We ran vdW-DF3-opt1 on Al₂AsSb (11-20) [P3m1, trigonal] (4.2 Å thin film) and found that its VBM depth below vacuum is 5.6 eV.
We ran r2SCAN on discandium carbide [R-3m, rhombohedral] and found that its unit cell dimension a is 3.335 Å, its lattice parameter c is 16.55 Å, its ρ_calc is 3.184 g/cm^3, its average distance from each atom to its closest neighbor is 2.285 Å and its minimum interatomic distance is 2.285 Å. When it is measured, a = 3.337, c = 16.346 Å (295 K, powder X-ray diffraction).
When Sb_S (site 1 of 6) in NbWMoS₆ [P3m1, trigonal] (1/24 substitution) is calculated with r²SCAN+D3(BJ), the ΔE_sub is 2.4 eV.
We ran r2SCAN on Mn₂Si₃Ge [Amm2, orthorhombic] and found that its ΔEf is -0.1 eV atom⁻¹.
When Ag₇Al (100) [I4/mmm, tetragonal] (6.1 Å thin film) is calculated with HSE06, the work function φ is 4.2 eV.
We ran BEEF-vdW on LuNi₄Cd [F-43m, cubic] and found that its electronic density of states near the Fermi level (within about 0.4 eV) is 0.933 states/eV per atom.
When Zn₂GaNO₂ (100) [Cmc2₁, orthorhombic] (14.4 Å thin film) is calculated with r²SCAN+D4, the VBM depth below vacuum is 5.7 eV.
When Mn2Ge [I4/mmm] is calculated with OFR2, the electronic density of states near the Fermi level (within about 0.4 eV) is 0.835 states/eV per atom, the spin polarization around the Fermi energy is 23.69 % and the largest atomic spin magnetic moment is 2.884 μB.
We ran PBEsol on neutral V_N (next to 1 Mo and 3 W) in WMo₂AlN₄ [P3m1, trigonal] (32-atom host supercell, chemical potentials taken from the elemental phases) and found that its formation energy is 1.2 eV.
When N substituting for S (site 1 of 3) in VPt3S3Se5 [Cm] (11.1% N) is calculated with rVV10, the unit cell dimension a is 12.64 Å, the b-axis length is 3.639 Å, the lattice parameter c is 12.66 Å, the doped-site bond distance d_avg, averaged over the 3 nearest neighbours is 2.166 Å and the atomic volume change ΔΩ/Ω0 is -1.429 %.
We ran r²SCAN+D3(BJ) on TiMoSe₂Te₂ [C2/m, monoclinic] and found that its mean atomic volume is 24 Å³/atom.
We ran r²SCAN+SOC on HfZr₂TiN₄ (11-20) [P-6m2, hexagonal] (6.2 Å thin film) and found that its work function φ is 3.8 eV.